According to DFT-r2SCAN, ZrNi2Be3 (P6/mmm) (remark: the magnetic order is undecided) has a largest atomic moment of 0.09 μB, a magnetisation of 0.06 T, a size of the spin polarisation at Fermi level of 17 % and a lead of parallel spins over the best other order of 2 meV per magnetic atom.
At the DFT-r2SCAN level, Ga2TiGe (I-4m2) shows a formation energy of -0.3 eV/atom.
At the DFT-HSE06 level, SnCl2 (P-3m1) shows a calculated least direct gap of 3.37 eV. Experiment gives SnCl2 (Pnma) a band gap of 3.9 eV (300 K, diffuse reflectance).
According to DFT-r2SCAN, VTi3C4 (Pm-3m) has a resistivity at 300 K of a square wire 8 nm wide in r2SCAN of 39.2 μΩ cm.
At the DFT-r2SCAN level, Cr2NiSe2S2 (C2/m) shows a lead of parallel spins over the best other order of -52 meV per magnetic atom.
According to DFT-r2SCAN, Sn3Co3H (P-6m2) has a volume of 15 Å³/atom.
At the DFT-r2SCAN level, ScOCl (Pmmn) shows an electronic permittivity of 3.43.
According to DFT-HSE06, GeSbAs (Pnma) has a calculated band gap of 0.5 eV.